Computed values

ScZr2Rh4Zn [R-3m] was studied in PBEsol, where its formation energy equals -0.81 eV per atom.
PtAl2SnO6 [R3] was studied in HSE06, where its formation energy equals -1.68 eV per atom.
Within r2SCAN, Ni9ZnGa2 [P4/mmm] (remark: doubtful: it includes the strain energy of another functional's geometry) is found to have a formation energy of -0.23 eV per atom.
Within r2SCAN, Pb2P2O7 [C2/m, monoclinic] is found to have a formation energy of -2.14 eV per atom.
Within SG4, RbAuF4 [P4/mmm] is found to have a formation energy of -1.55 eV per atom.
AlB4Sb3As2 [R3m, rhombohedral] was studied in PBEsol, where its formation energy equals 0.34 eV per atom.
Pt6TiY [P4/mmm, tetragonal] was studied in r2SCAN+SOC, where its formation energy equals -0.97 eV per atom.
Within WC, TlY2CsSe4 [P-6m2, hexagonal] is found to have a formation energy of -1.69 eV per atom.
WZnO4 [P1, triclinic] was studied in PBEsol, where its formation energy equals -1.90 eV per atom. Experimentally, WZnO4 (P2/c) has a formation enthalpy of -1231 kJ/mol (298 K, Kubaschewski's thermochemical tables).
Within HSE06, LuAsO4 [I41/a] is found to have a formation energy of -2.48 eV per atom.
Within r2SCAN, GaScZn4O7 [P63/mmc, hexagonal] is found to have a formation energy of -2.17 eV per atom.
Cu3LuP2 [P-3m1, trigonal] was studied in r2SCAN+rVV10+SOC, where its formation energy equals -0.61 eV per atom.
Sn2MgCl6 [C2/m, monoclinic] was studied in HSE06 (remark: doubtful: it includes the strain energy of another functional's geometry), where its formation energy equals -1.33 eV per atom.
Within SCAN, CH3F [P21/c, monoclinic] (remark: doubtful: it includes the strain energy of another functional's geometry) is found to have a formation energy of -0.64 eV per atom.
CaAsF [Cmcm, orthorhombic] was studied in HSE06 (remark: doubtful: it includes the strain energy of another functional's geometry), where its formation energy equals -2.34 eV per atom.
Ni2AgCu2Al5 [C2/m] was studied in PBEsol, where its formation energy equals -0.37 eV per atom.
Within rSCAN, Al6Cu2NiPt [P3m1, trigonal] (remark: doubtful: it includes the strain energy of another functional's geometry) is found to have a formation energy of -0.55 eV per atom.
NiIr2Mo3 [P-6m2, hexagonal] was studied in vdW-DF-C09 (remark: doubtful: it includes the strain energy of another functional's geometry), where its formation energy equals -0.09 eV per atom.
GaAl3P4S12Se4 [P1, triclinic] was studied in PBEsol, where its formation energy equals -0.49 eV per atom.
Within r2SCAN+rVV10, MnScGe [P-62m, hexagonal] (remark: doubtful: it includes the strain energy of another functional's geometry) is found to have a formation energy of -0.71 eV per atom.
Ti3Ta2ZrGe2Si [Amm2, orthorhombic] was studied in r2SCAN, where its formation energy equals -0.68 eV per atom.
Nb4CrCuB4 [P4/m] was studied in PET-OMat-S (machine-learned potential), where its formation energy equals -0.55 eV per atom.
Within RPA@r2SCAN, MgTaRu2 [Fm-3m] is found to have a formation energy of -0.33 eV per atom.
Al3Pt2 [P-3m1, trigonal] was studied in WC (remark: doubtful: it includes the strain energy of another functional's geometry), where its formation energy equals -1.02 eV per atom. When Al3Pt2 (P-3m1) is measured, the formation enthalpy is -475 kJ/mol (quoted from the de Boer and Pretorius compilations).
Within PBEsol, Ni4Ir2MoW [Amm2, orthorhombic] is found to have a formation energy of -0.17 eV per atom.
Within SevenNet-l3i5 (machine-learned potential), ScAgIn2 [Fm-3m] is found to have a formation energy of -0.21 eV per atom.
Within rMS-RPBEl, Ga6PAs2Sb3 [P1, triclinic] (remark: doubtful: it includes the strain energy of another functional's geometry) is found to have a formation energy of -0.20 eV per atom.
Within PBEsol, Rh5Pt [Cmmm] is found to have a formation energy of -0.01 eV per atom.
Within PBEsol, Re4NbTa2 [C2/m, monoclinic] is found to have a formation energy of -0.15 eV per atom.
Ta3WCo8 [R3m] (spins ferromagnetic) was studied in PBEsol, where its formation energy equals -0.20 eV per atom.
CdLi2GeS3Te [Cm, monoclinic] was studied in r2SCAN, where its formation energy equals -0.89 eV per atom.
ScCsS2 [P63/mmc, hexagonal] was studied in SevenNet-l3i5 (machine-learned potential), where its formation energy equals -1.69 eV per atom.